[DFT-r2SCAN] Br3GeRb in Pm-3m, external pressure of 2 GPa: volume = 30.9 Å³ per atom [lab value: Br3GeRb (Pna21) at ambient pressure: volume = 34.80 Å³/atom (diffraction)]
[PBE+D3(BJ)] HfSe6SnZr in P3m1: volume = 24.8 Å³ per atom